Simulation summary

When monoclinic ordered Ga$_{0.4}$In$_{0.6}$As (Cm, #8) is calculated with DFT-r2SCAN, the unit cell dimension a is 7.273 Å, the unit cell dimension b is 4.201 Å and the unit-cell parameter c is 17.31 Å.
When monoclinic ordered In$_{0.5}$Ga$_{0.5}$Se (Pm, #6) is calculated with PBE+D3(BJ), the unit cell dimension a is 8.457 Å, the unit cell dimension b is 3.891 Å and the unit-cell parameter c is 13.52 Å.
We ran DFT-r2SCAN on an In substitutional on Sn ($\mathrm{In_{Sn}}$) in trigonal ordered Sn$_{0.2}$Si$_{0.8}$C (P3m1, #156) (site fraction 1/4) and found that its unit cell dimension a is 3.164 Å, its unit-cell parameter c is 13.15 Å, its average of the 4 shortest interatomic distances from the doping site is 2.132 Å and its volume change per atom is -0.187 %.
When Sb4SeTe5 (C2/m) is calculated with r²SCAN+D3(BJ), the unit cell dimension a is 20.66 Å, the unit cell dimension b is 4.234 Å, the unit-cell parameter c is 7.331 Å, the density ρ is 6.280 g cm⁻³, the average nearest-neighbor distance ⟨d$_{NN}$⟩ is 2.999 Å and the conventional unit cell angle β is 96.72 degrees.
We ran DFT-PBE on rhombohedral ordered Mg$_{0.5}$Zn$_{0.5}$GeO$_3$ (R3, #146) and found that its unit cell dimension a is 5.023 Å, its unit-cell parameter c is 14.03 Å, its density ρ is 5.380 g cm⁻³, its average nearest-neighbor distance ⟨d$_{NN}$⟩ is 1.922 Å and its average distance between Ge and its 6 nearest neighbours is 1.932 Å.
When hexagonal Ti$_3$Co$_3$GeSi$_2$ (P$\bar{6}$2m, #189) is calculated with DFT-r2SCAN, the unit cell dimension a is 5.999 Å and the unit-cell parameter c is 3.757 Å.
When quartz-type GeO$_2$ is calculated with DFT-PBEsol, the unit cell dimension a is 4.988 Å, the unit-cell parameter c is 5.692 Å, the density ρ is 4.250 g cm⁻³, the average nearest-neighbor distance ⟨d$_{NN}$⟩ is 1.752 Å and the smallest interatomic separation is 1.752 Å. When it is measured, a = 4.986, c = 5.647 Å (hexagonal) and the density is 4.228 g/cm³ (α-quartz type, 298 K).
When Zn substituting for Si in Ni2GeSi (P21/m) (1 in 8) is calculated with DFT-PBEsol, the unit cell dimension a is 5.266 Å, the unit cell dimension b is 3.328 Å, the unit-cell parameter c is 5.711 Å, the average of the 6 shortest interatomic distances from the doping site is 2.437 Å and the volume change per atom is 0.385 %.
We ran DFT-PBE on rhombohedral CsBe$_2$BO$_3$F$_2$ (R32, #155) and found that its unit cell dimension a is 4.486 Å and its unit-cell parameter c is 21.84 Å. As measured, CsBe2BO3F2 (R32) has a = 4.439, c = 21.125 Å (single crystal).
We ran DFT-r2SCAN on rhombohedral PbSnSTe (R3m, #160) and found that its unit cell dimension a is 4.366 Å and its unit-cell parameter c is 21.54 Å.
When ferroelectric LiTaO$_3$ is calculated with DFT-PBEsol, the unit cell dimension a is 5.139 Å, the unit-cell parameter c is 13.77 Å, the density ρ is 7.463 g cm⁻³, the average nearest-neighbor distance ⟨d$_{NN}$⟩ is 1.944 Å and the average distance between Ta and its 6 nearest neighbours is 1.989 Å. Measurements on LiTaO3 (R3c) find a = 5.154, c = 13.784 Å (rhombohedral R3c) and a density of 7.45 g/cm³ (3m, single crystal).
When monoclinic CoV$_2$O$_6$ (C2/m, #12) is calculated with DFT-PBEsol (remark: doubtful: this method may have relaxed the cell to another structure than the given one), the unit cell dimension a is 9.789 Å, the unit cell dimension b is 3.262 Å and the unit-cell parameter c is 6.982 Å. In experiments on it, a = 9.253, b = 3.504, c = 6.62 Å (300 K, neutron powder diffraction, on the paper's own axes).